Simulation summary

Compound; Symmetry; System; measured; Theory; Remark; Result
Ge2SeTe; R3m; ordered, space group R3m, 40% unlike pairs; -; r²SCAN+rVV10; -; "lattice constant a 3.943 Å; lattice constant c 23.86 Å; density 5.455 g/cm³; mean distance to the nearest neighbour 2.683 Å"
h-BN; -; uniaxial [1-100] strain of +1%; -; rev-vdW-DF2; -; mean electron effective mass 0.52 m_e
PdNi2Pt4Fe; Pm; -; -; PBEsol; -; volume 13.6 Å³/atom
Mn2C; P63/mmc; -; -; HSE06; -; "elastic constant C33 869.7 GPa; elastic constant C44 258.8 GPa; Poisson's ratio (Hill average) 0.215; longitudinal speed of sound in a polycrystal 9.444 km/s; transverse speed of sound in a polycrystal 5.688 km/s; elastic Debye temperature 920.3 K"
FeSbTe; P21/c; -; -; r2SCAN; -; volume 20.3 Å³/atom
Mo4ZrHfO16; C2/m; uniaxial [100] strain of +3%; -; MGGAC; -; theoretical smallest direct gap 3.586 eV
2H-YCuO2; P63/mmc; -4.5% biaxial strain in the (0001) plane, other dimensions held; -; PET-OMat-S (machine-learned potential); -; "energy relative to the unstrained cell 53.09 meV/atom; mean in-plane stress, positive in tension -13.26 GPa"
In2Zn3Se6; R3; uniaxial [11-20] strain of +1.5%; -; PBEsol; -; mean electron effective mass 0.09 m_e
wurtzite-derived Mg2SbN3; -; -; -; HSE06; -; theoretical smallest direct gap 2.753 eV
Ag2HgMg3; P4/mmm; -; -; SevenNet-0 (machine-learned potential); without LO-TO splitting; highest zone-center phonon frequency 202 cm-1
Cr3Ti2Sc; P4/mmm; -; -; MS-B86bl; not the ground state; net magnetic moment 1.08 μB/atom
SrMnSb2; P4/nmm; -; SrMnSb2 (orthorhombic Pnma): ordered moment = 3.8 μB (for Mn, neutron diffraction); SCAN+rVV10; -; largest spin moment on one atom 4.083 μB
Sn4CaSrO10; P1; -; -; MACE-MPA-0 (machine-learned potential); without LO-TO splitting; highest zone-center phonon frequency 662 cm-1
Nb2Co; P-3m1; -; -; r2SCAN; -; theoretical band gap 0.00 eV
Hg3PbS4; P-43m; -; -; BLYP; without LO-TO splitting; highest zone-center phonon frequency 224 cm-1
Fe9Al8In4; P1; +2.25% biaxial strain in the (100) plane; -; r2SCAN; doubtful; "energy relative to the unstrained cell 9.011 meV/atom; mean in-plane stress, positive in tension 3.961 GPa"
C16H24Br4CuN2; C2; constrained to the C16H24Cl4CuN2 lattice; -; LDA; -; net magnetic moment 0.02 μB/atom
Sn2InCuO6; R3; uniaxial [11-20] strain of -2%; -; r2SCAN; doubtful: the average over energy may be far from the value at the Fermi level itself, and can even change the other way; density of states within about 0.2 eV of the Fermi level 0.582 states/eV per atom
FeLiI4; P2/m; (100)-layered antiferromagnetic order; -; MS1; doubtful: it includes the strain energy of another functional's geometry; energy relative to the ferromagnetic start -9.35 meV per Fe atom
Ca2RuAsO6; C2/m; -; -; HSE06; -; net magnetic moment 0.10 μB/atom
C14H14N4O6; P-1; -; -; vdW-DF-cx; -; theoretical smallest direct gap 1.813 eV
W2GeSn3; Cm; +6.75% shear, axes [010] and [001]; -; PET-MAD-S 1.6 (machine-learned potential); -; "energy relative to the unstrained cell 39.01 meV/atom; shear stress 10.06 GPa"
Zn2PdPt3Y2; P3m1; -; -; PBEsol; -; theoretical band gap 0.00 eV
C16H2Br2F10N4; P-1; at 6 GPa; C16H2Br2F10N4 (P-1) at ambient pressure: volume = 12.45 Å³/atom (100 K, diffraction); HSE06+D3; -; volume 10.1 Å³/atom